First-principles data

crystal & space group & system & theory & bulk modulus [GPa] & observed \\
\hline
wurtzite ZnO & P63mc & -1% biaxial strain in the (0001) plane & PBEsol & 153 & unstrained ZnO (P63mc): bulk modulus = 143 GPa \\
cubic dipotassium hexachlorotungstate & Fm-3m & - & PBEsol & 17 & - \\